crystal  symmetry  system  experiment  theory  result
Gd2GeBr2  P-3m1  -  -  r2SCAN+rVV10  D_calc 6.16 g/cm³; signed distance to the hull of all other phases (positive above) -68 meV atom⁻¹; cohesive energy Ec 4.76 eV atom⁻¹
Fe2ScS4  C2/m  -  -  PBE  maximum local moment m_max 2.79 Bohr magnetons; Js 0.00 T; absolute spin polarisation at the Fermi level 0.0 %; energy advantage of parallel spin alignment over the best alternative arrangement -380 meV per magnetic atom
Ag3AsO4  P-43n  -  band gap 1.6 eV (powder), density 6.657 g/cm³ (298 K)  HSE06  calculated Eg (direct) 1.45 eV; D_calc 6.47 g/cm³
KNiCuP2  P4/nmm  -  -  r²SCAN  D_calc 3.94 g/cm³; cohesive energy Ec 3.63 eV atom⁻¹; D(EF) 0.49 per eV per atom
Rh2CrGe  I4/mmm  -  -  r²SCAN  total magnetic moment per atom 0.0 μB per atom
B2O3  Aea2  spin-restricted  -  r²SCAN  calculated Eg (direct) 9.19 eV
TlMn3AlO8  R-3m  -  -  r2SCAN+rVV10  volume 14 Å3/atom
Na4Mn3O8  F222  -  -  r2SCAN+U  maximum local moment m_max 2.72 Bohr magnetons; Js 0.68 T; energy advantage of parallel spin alignment over the best alternative arrangement 1 meV per magnetic atom
NiBeSi  F-43m  -  -  r²SCAN  D_calc 4.50 g/cm³; cohesive energy Ec 4.62 eV atom⁻¹; D(EF) 0.38 per eV per atom
CsBe2(BO3)F2  R32  -  -  r2SCAN+rVV10  bulk modulus B0 61 GPa
LiGaSnF6  Cm  -  -  r²SCAN  volume 13 Å3/atom
LaEuFe2O6  Pmn21  -  -  HSE06  ΔHf -2.6 eV atom⁻¹